First-principles data

According to PET-OMat-S (machine-learned potential), Zn3Ni2CoIr3Y6 in Imm2 has a Hill shear modulus of 33.52 GPa, an E_VRH of 90.44 GPa, a max. Γ phonon freq. (computed cell) of 198.8 cm⁻¹, a mixing energy relative to Y2IrCoZn and Y2IrNiZn in the Imm2 structure of -0.970 meV per atom, a Poisson's ratio (Voigt–Reuss–Hill average) of 0.349 and a polycrystalline longitudinal sound velocity of 4.140 km/s. According to BEEF-vdW, α-MoNiO4 (remark: doubtful: it includes the strain energy of another functional's geometry) has an E_f of -1.59 eV/atom. In experiments on MoNiO4 (C2/m), the formation enthalpy is -251.3 kcal/mol (298 K). According to DFT-r2SCAN, a neutral tin-on-palladium antisite defect in SnPd2Y in P6_3/mmc (32-atom supercell, referenced to the pure elements) (remark: doubtful) has a ΔEf of 1.33 eV. According to DFT-r2SCAN, IrO2 in Pa-3 has an electronic DOS in a window of about ±0.4 eV centered on the Fermi energy of 0.613 states/eV per atom. At the SCAN+rVV10 level, wolframite-type TaGaO4(001) (5.0 Å thick) shows a calculated band-gap energy of 3.36 eV. In experiments on bulk TaGaO4 (P2/c), the band gap is 4.61 eV (powder, diffuse reflectance). According to DFT-HSE06, a neutral sulfur monovacancy in Tl2Y2SSe3 in P3m1 (32-atom supercell, referenced to the pure elements) (remark: doubtful: it includes the strain energy of another functional's geometry) has a ΔEf of 4.25 eV. According to DFT-r2SCAN, Ir4BaGe6(001) in I-42m (9.0 Å thick) has an average nearest-neighbor distance of 2.524 Å, a film thickness (nucleus to nucleus) of 8.238 Å and a minimum nearest-neighbour distance of 2.374 Å. According to HSEsol+SOC, BiPtS(001) in P2_13 (6.3 Å thick) (remark: doubtful: it includes the strain energy of another functional's geometry) has an E_surf of 0.48 J m⁻². According to r2SCAN+SOC, manganese incorporated on the antimony sublattice in MgBa2SbO6 in Fm-3m (substituted fraction x = 1/4) has a cell spin magnetic moment of 1.991 μ_B, a max. atomic spin moment ms of 2.269 μ_B and a maximum absolute local orbital moment of 0.021 μ_B. According to DFT-PBEsol, cobalt incorporated on the titanium sublattice in 1T-TiTe2 (substituted fraction x = 1/9) has an electronic DOS in a window of about ±0.4 eV centered on the Fermi energy of 0.563 states/eV per atom. At the DFT-r2SCAN level, a neutral zirconium monovacancy (15-fold site) in InZr3N in Cmcm (30-atom supercell, referenced to the pure elements) shows a ΔEf of 3.34 eV. At the DFT-PBEsol level, a neutral nitrogen interstitial in ZnHf4N2S in P-6m2 (32 atoms/cell) shows an electronic DOS in a window of about ±0.4 eV centered on the Fermi energy of 0.303 states/eV per atom.